La3FeInS7 (P63): theory against experiment

### Volume
| source | value | notes |
|---|---|---|
| lab | 23.27 Å³/atom | 173 K, diffraction |
| DFT-r2SCAN | 23.7 Å³/atom | calculated |